DFT results

Calculations on a neutral O<sub>i</sub> center in monoclinic ordered Ba<sub>0.5</sub>Sr<sub>0.5</sub>TiO<sub>3</sub> (Cm) (30-atom supercell, referenced to the pure elements) with r²SCAN (remark: doubtful: it includes the strain energy of another functional's geometry) yield an E<sub>form</sub> of 1.93 eV.
With PBE, we obtain for the (010) surface plane of monoclinic ordered Ga<sub>0.5</sub>Al<sub>0.5</sub>N (Cm) (film 4.8 angstroms in thickness) an average distance from each atom to its closest neighbor of 1.855 Å, a distance between the top and bottom atomic planes of the slab of 3.264 Å and a min. internuclear distance of 1.801 Å.
Calculations on monoclinic ordered Ta<sub>0.5</sub>Nb<sub>0.5</sub>N (C2) with PET-OMat-S (machine-learned potential) yield an E<sub>f</sub> of -1.13 eV per atom.
Calculations on the (110) surface of rutile TiO2 (P42/mnm) (16.2 Å film) with rSCAN yield a VBM depth below vacuum of 7.68 eV. Experimentally, it has an ionisation energy of 7.67 eV (single crystal, (110) face, UPS work function plus XPS valence-band edge).
Calculations on trigonal NbTaC (P3m1) with PET-OMAD-S (machine-learned potential) yield a volume of 13.7 A^3/atom.
With PBE, we obtain for a neutral V<sub>Ge</sub> center in orthorhombic ordered Sn<sub>0.5</sub>Ge<sub>0.5</sub>O<sub>2</sub> (Pmn2<sub>1</sub>) (24-atom supercell, referenced to the pure elements) (remark: doubtful: it includes the strain energy of another functional's geometry) an E<sub>form</sub> of 10.41 eV.
With PBEsol, we obtain for the (110) surface plane of tetragonal CuRuWTi (P4mm) (film 6.6 angstroms in thickness) a vacuum work function of 4.84 eV.
Calculations on a F<sub>O</sub> center (site 4 of 8) in orthorhombic ordered Hf<sub>0.25</sub>Zr<sub>0.25</sub>Ti<sub>0.5</sub>O<sub>2</sub> (Pmm2) (1 out of 16) with SevenNet-l3i5 (machine-learned potential) yield a substitution energy E<sub>sub</sub> of -0.16 eV.
Calculations on orthorhombic Nb<sub>6</sub>B<sub>3</sub>C (Amm2) with r²SCAN yield an E<sub>f</sub> of -0.62 eV per atom.
With HSE06, we obtain for wurtzite ZnSe (+0.75% biaxial strain in the (0001) plane) a computed widest DOS gap near the Fermi level E<sub>F</sub> of 2.628 eV and a computed energy gap between occupied and unoccupied states of 2.628 eV. Experimentally, unstrained ZnSe (wurtzite, P63mc) has a band gap of 2.8 eV (0 K, direct).
With PBEsol, we obtain for rhombohedral GaAlO<sub>3</sub> (R-3) (remark: doubtful: it includes the strain energy of another functional's geometry) an E<sub>mix</sub> (ref. Al<sub>2</sub>O<sub>3</sub> and Ga<sub>2</sub>O<sub>3</sub>, both R-3) of 15.78 meV atom⁻¹.
With SevenNet-0 (machine-learned potential), we obtain for PbFe2S3 (Cmcm) (remark: doubtful: it relaxed to a cell whose proportions differ from the given one's by over 8%) a Debye temperature Θ<sub>D</sub> from the average sound velocity of 177.6 K.
With PBE+D3(BJ), we obtain for a 2D sheet of monoclinic ordered WS<sub>1.5</sub>Se<sub>0.5</sub> (Cm) (2 layers thick) (remark: doubtful) an electron effective mass m* of 0.49 mₑ.
With r2SCAN+rVV10, we obtain for a 2D sheet of tetragonal CdCl<sub>2</sub> (P-4m2) (5 layers thick) (remark: doubtful: the cell may not be fully relaxed) a cleaving energy of 0.23 J m-2.
With HSEsol, we obtain for Nb4As3P (C2) a computed E<sub>gap</sub> of 0.00 eV.
With PBEsol, we obtain for monoclinic Si<sub>6</sub>ON<sub>7</sub> (Pm) (well-separated dopants) a cell parameter a of 7.530 Å, a cell parameter along the b axis of 5.753 Å, a unit-cell parameter c of 7.627 Å and a minimum distance between the two oxygen atoms of 4.701 Å.
With PBE, we obtain for the (001) surface plane of tetragonal NiLiO<sub>2</sub> (I4<sub>1</sub>/amd) (film 6.3 angstroms in thickness) a density of states within about 0.2 eV of the Fermi energy of 0.529 states/eV per atom.
Calculations on monoclinic Fe<sub>3</sub>Pt<sub>2</sub>Ni (C2/m) with PBE yield a density of states within about 0.4 eV of the Fermi energy of 0.967 states/eV per atom, a spin polarization near the Fermi level of -54.04 %, a largest local spin magnetic moment μ<sub>spin</sub> of 2.845 Bohr magnetons and an E<sub>mix</sub> (ref. NiFe and PtFe, both R-3m) of -7.058 meV atom⁻¹.
With LDA, we obtain for alpha-cristobalite SiO2 (P41212) a cell parameter a of 4.951 Å. Experimentally, it has a = 4.979, c = 6.95 Å (low-cristobalite).
With PBE+U, we obtain for EuO (Fm-3m) a largest local spin magnetic moment μ<sub>spin</sub> of 6.847 Bohr magnetons. Experiment gives it an ordered moment of 6.9 μB (rock salt, for Eu).
With PBEsol, we obtain for a Co<sub>Pt</sub> center in L12 Pt<sub>3</sub>Y (1 out of 24) a substitution energy E<sub>sub</sub> of 1.65 eV.
Calculations on the (100) surface plane of orthorhombic ordered In<sub>0.5</sub>Ga<sub>0.5</sub>S (Pmn2<sub>1</sub>) (film 5.7 angstroms in thickness) with PBE yield a VBM depth below vacuum of 5.49 eV.
With r2SCAN+D3(BJ), we obtain for a Te<sub>Cl</sub> center in alpha-BeCl<sub>2</sub> (Ibam) (5% Te doping) a cell parameter a of 5.221 Å, a cell parameter along the b axis of 9.895 Å, a unit-cell parameter c of 5.232 Å, a ⟨d⟩ from the doped site to its 2 NNs of 2.417 Å and a per-atom volume change ΔV/V<sub>0</sub> of 4.296 %.
With PBEsol, we obtain for the (11-20) surface plane of rhombohedral AlBN<sub>2</sub> (R3m) (film 5.7 angstroms in thickness) a VBM depth below vacuum of 5.30 eV.
With SevenNet-0 (machine-learned potential), we obtain for the (11-20) surface plane of trigonal NiCo<sub>2</sub>Si<sub>6</sub> (P-3m1) (film 5.6 angstroms in thickness) a surface energy of 1.00 J m-2.
With PBE, we obtain for a 2D sheet of hexagonal MoSeTe (P6<sub>3</sub>mc) (5 layers thick) (remark: doubtful) a vacuum work function of 5.39 eV.
With PBEsol, we obtain for tetragonal Co<sub>2</sub>HfSi (P4/mmm) a density of states within about 0.2 eV of the Fermi energy of 0.702 states/eV per atom, a ⟨v<sub>F</sub>⟩ of 2.917 10⁵ m/s, a polycrystalline shear modulus in the Voigt-Reuss-Hill approximation of 79.95 GPa, a Young's modulus (Voigt–Reuss–Hill average) of 211.4 GPa, a C11 of 276.1 GPa and a C12 of 154.2 GPa.
With PBE, we obtain for the (001) surface plane of orthorhombic NiB (Cmcm) (film 8.9 angstroms in thickness) (remark: doubtful: it includes the strain energy of another functional's geometry) a surface energy of 2.58 J m-2.
Calculations on Ge substituting for Si in Si2N2O (Cmc21) (1 in 12) with PBE yield a substitution energy E<sub>sub</sub> of 2.85 eV.
Calculations on a P<sub>S</sub> center in a sheet of TiSTe (biaxially strained in plane by +3%, doped at 1 in 12) with r²SCAN yield a substitution energy E<sub>sub</sub> of 1.66 eV.
Calculations on a neutral Ca vacancy in CaSO4 (Pmn21) (24-atom cell, from the pure elements) with r2SCAN+D3(BJ)-ATM (remark: doubtful: it includes the strain energy of another functional's geometry) yield an E<sub>form</sub> of 11.95 eV.
Calculations on a P<sub>Se</sub> center (site 5 of 7) in trigonal ordered NbMoS<sub>0.5</sub>Se<sub>3.5</sub> (P3m1) (1 out of 21) with PBE+D3(BJ) yield a cell parameter a of 3.337 Å, a unit-cell parameter c of 24.79 Å, a ⟨d⟩ from the doped site to its 3 NNs of 2.414 Å and a per-atom volume change ΔV/V<sub>0</sub> of -0.992 %.